DFT results

## CSi (P-6m2, no. 187)
GFN1-xTB (tight binding) results
atomic volume: 11.7 Å³/atom
measured: CSi (R3m): volume = 10.33 Å³/atom (diffraction)

## HfO6SiZn2 (R3, no. 146)
MACE-MPA-0 (machine-learned potential) results
elastic stiffness constant C44: 10.18 GPa
Poisson's ratio (Voigt–Reuss–Hill average): 0.396

## κ-FeHf9W4
GGA-PBE results
cell parameter a: 8.691 Å
c-axis length: 8.462 Å

## Mg4S9Ta2 (P-3c1, no. 165)
TPSS results
ΔEf: -1.18 eV/atom

## cubic NV
PET-OMat-S (machine-learned potential) results
arithmetic mean of the Voigt and Reuss shear moduli: 148.0 GPa
Hill-averaged Young's modulus: 378.1 GPa
elastic stiffness constant C11: 573.0 GPa
elastic stiffness constant C12: 138.0 GPa
elastic stiffness constant C44: 113.9 GPa
Poisson's ratio (Voigt–Reuss–Hill average): 0.277
measured: shear modulus = 159 GPa (isotropic average), Young's modulus = 357 GPa (NaCl type); NV (Fm-3m): C11 = 533 GPa (film, line-focus acoustic microscopy), C12 = 135 GPa (film, line-focus acoustic microscopy), C44 = 133 GPa (film, line-focus acoustic microscopy), Poisson's ratio = 0.256 (film, VRH average of measured elastic constants)

## Sr2MnPtO6 (P4/mmm)
GGA-PBE results
atomic volume: 12.3 Å³/atom

## ClFe2P, 2D sheet, with the lattice vectors of Fe2AsCl
GGA-PBE results
average DOS within approximately ±0.2 eV of the Fermi level: 0.549 states/eV per atom
spin polarization near EF: -0.54 %
maximum site-projected spin moment: 2.493 μB

## MgO2Zn (P4/mmm, no. 123), biaxially strained by -2.25% in the (100) plane, cell otherwise fixed
GGA-PBE results
total (electronic + ionic) dielectric constant: 14.7

## BaO3Re (P6_3/mmc, no. 194)
GGA-PBE results
average DOS within approximately ±0.2 eV of the Fermi level: 0.497 states/eV per atom

## CdMg2O6Zn3 (P3m1, no. 156)
PBEsol+D3 results
hole conductivity effective mass (directional harmonic mean): 1.096 mₑ

## BaO6PbTi2 (I4mm, no. 107), ε_biax = +1.6% in the (001) plane
GGA-PBEsol results
remark: doubtful
effective mass of electrons: 0.67 mₑ

## Ge5SiN8 (Pm), +1% biaxial strain in the (100) plane
GGA-PBEsol results
remark: doubtful
hole conductivity effective mass (directional harmonic mean): 1.786 mₑ

## GeRu4Si3 (P2_1, no. 4), 10 GPa
GGA-PBE results
atomic volume: 13.0 Å³/atom

## As3Cd3Fe2P7 (R3m, no. 160)
GGA-PBE results
atomic volume: 21.1 Å³/atom

## HfSi4Ti3 (Pmmn, no. 59)
GGA-PBEsol results
cell parameter a: 3.632 Å
cell length b: 7.485 Å
c-axis length: 8.868 Å
ρ: 5.986 g cm⁻³
average nearest-neighbor distance: 2.602 Å

## Ba2NiWO6 (Fm-3m)
GGA-PBEsol results
ΔEf: -2.41 eV/atom